DFT results

PBEsol gives ZrVAs (I4/mmm) a formation energy from the elements of -0.9 eV atom⁻¹.
HSE06 predicts that Sr3PCl3 (Pm-3m) has a calculated energy gap of 2.4 eV.
sX-LDA gives Al6PSb5 (P3m1) a calculated energy gap of 0.4 eV.
r²SCAN predicts that AlCu5 (F-43m) (using the Cu5Sn cell parameters) has a mean nearest-neighbour (NN) spacing of 2.560 Å and a mean Al-site bond distance (CN = 16) of 2.870 Å.
r²SCAN gives CdInPS (R3m) a calculated energy gap of 1.1 eV.
vdW-DF3-opt2 gives Al2Pt2TaV (P-4m2) a bulk modulus K of 170 GPa.
GAM predicts that Ti3NbN4 (Pmm2) (remark: doubtful: it includes the strain energy of another functional's geometry) has a formation energy from the elements of -0.7 eV atom⁻¹.
r²SCAN predicts that Mo3WO12 (Cm) (+2.4% biaxial strain in the (001) plane) has a mean high-frequency relative permittivity of 5.003 and a long-wavelength refractive index n∞ averaged over polarisation directions of 2.237.
PBEsol gives MnFe2Ni (R-3m) (remark: doubtful) a frequency of the lowest Γ-point optical mode (negative values denote imaginary frequencies) of 111.8 cm-1.
GW (G0W0@r2SCAN) gives InN6Y5 (P2/m) (+1.6% (010) biaxial strain) a calculated direct band gap of 1.271 eV.
spline MEAM (force field) predicts that Si (C2/m) (uniaxial [100] strain of -1%) has an elastic strain energy of 0.595 meV/atom and a uniaxial stress σ (positive in tension) of -0.863 GPa.
r²SCAN predicts that BBrMg2N2 (C2/c) (at 2 GPa) has a volume per atom of 15 Å³ per atom.
BEEF-vdW gives CuAu-ordered CuInS2 (+0.5% (001) biaxial strain) a volume per atom of 22 Å³ per atom. When unstrained CuInS2 (I-42d) is measured, the volume is 21.04 Å³/atom (diffraction).
r²SCAN predicts that B2BaO6Sn (R-3) (-1% (0001) biaxial strain) has an elastic strain energy of 1.550 meV/atom and a half-trace of the in-plane stress tensor (compression negative) of -1.895 GPa.
HSE06+D3(BJ) predicts that N (C2/c) (uniaxial [001] strain of +2%) has a calculated energy gap of 9.6 eV. As measured, N2 (Pa-3) has an optical gap of 8.5 eV (film, 6 K, VUV absorption).
r²SCAN gives Cu2Ti3 (I4/mmm) (remark: without LO-TO splitting) a highest Γ-point phonon frequency of 294 cm-1.